Stillinger-Weber (force field) gives monoclinic Zn2Hg2SeTe3 [No. 6] a frequency of the lowest Γ-point optical mode (negative values denote imaginary frequencies) of 31.65 cm⁻¹. PBE gives hexagonal lanthanum oxide a frequency of the lowest Γ-point optical mode (negative values denote imaginary frequencies) of 97.80 cm⁻¹, an average ε∞ of 4.737, an isotropically averaged refractive index n(λ → ∞) of 2.177 and a birefringence (ne − no) of -0.028. In the lab, La2O3 (P-3m1) shows an electronic permittivity of 4 (refractive index squared) and a refractive index of 2.03 (at 589 nm). MACE-MPA-0 (machine-learned potential) predicts that trigonal SnHf2Pb3O9 [No. 156] has a frequency of the lowest Γ-point optical mode (negative values denote imaginary frequencies) of 22.22 cm⁻¹. SevenNet-l3i5 (machine-learned potential) predicts that hexagonal ScLa3Ge3 [No. 187] has a frequency of the lowest Γ-point optical mode (negative values denote imaginary frequencies) of 69.23 cm⁻¹. MACE-MPA-0 (machine-learned potential) gives orthorhombic NbSi4C5 [No. 44] a frequency of the lowest Γ-point optical mode (negative values denote imaginary frequencies) of 145.9 cm⁻¹. PBE gives L12 lanthanum tristannide [No. 221] a frequency of the lowest Γ-point optical mode (negative values denote imaginary frequencies) of 52.44 cm⁻¹. PBEsol predicts that 2H-silicon carbide [No. 186] (uniaxial [1-100] strain of -1.2%) has a frequency of the lowest Γ-point optical mode (negative values denote imaginary frequencies) of 251.9 cm⁻¹ and an average ε∞ of 7.143. Experiment gives unstrained SiC (2H, P63mc) an electronic permittivity of 6.84 (along c). PBE+D3(BJ) predicts that hexagonal tungsten disulfide (WS2) [No. 194] (uniaxial [1-100] strain of +0.75%) has a frequency of the lowest Γ-point optical mode (negative values denote imaginary frequencies) of 29.67 cm⁻¹, an average ε∞ of 11.64 and an isotropically averaged refractive index n(λ → ∞) of 3.412. Experimentally, unstrained WS2 (3R, R3m) has an electronic permittivity of 6.8 (along c, 77 K, derived from reflectance at 0.83 um, liquid-nitrogen temperature). Experimentally, unstrained WS2 (P63/mmc) has a refractive index of 3.75 (at 1550 nm, in the basal plane, spectroscopic ellipsometry). PBEsol+D3 predicts that aluminum nitride (AlN) (uniaxial [0001] strain of +1.6%) has a frequency of the lowest Γ-point optical mode (negative values denote imaginary frequencies) of 232.8 cm⁻¹. MACE-MPA-0 (machine-learned potential) predicts that TiTaNbRu9 [P4mm] has a frequency of the lowest Γ-point optical mode (negative values denote imaginary frequencies) of 54.10 cm⁻¹. PBE predicts that cubic lanthanum trihydride (LaH3) [No. 225] (uniaxial [110] strain of +1%) (remark: doubtful) has a frequency of the lowest Γ-point optical mode (negative values denote imaginary frequencies) of 235.8 cm⁻¹. PBEsol gives AuCu3-type Pb3La a frequency of the lowest Γ-point optical mode (negative values denote imaginary frequencies) of 58.90 cm⁻¹. BLYP gives AlB2-type molybdenum diboride (ε_biax = -2% in the (0001) plane) a frequency of the lowest Γ-point optical mode (negative values denote imaginary frequencies) of 249.8 cm⁻¹. PBEsol gives cubic Al4SbP3 [No. 215] (uniaxial [001] strain of +1%) a frequency of the lowest Γ-point optical mode (negative values denote imaginary frequencies) of 96.70 cm⁻¹. r²SCAN gives hexagonal Co3ZrB2 [No. 191] (uniaxial [11-20] strain of -1%) a frequency of the lowest Γ-point optical mode (negative values denote imaginary frequencies) of 142.1 cm⁻¹. MACE-MPA-0 (machine-learned potential) gives a freestanding sheet of HfSSe (uniaxially strained by +0.8% along a shortest lattice vector) a frequency of the lowest Γ-point optical mode (negative values denote imaginary frequencies) of 113.4 cm⁻¹.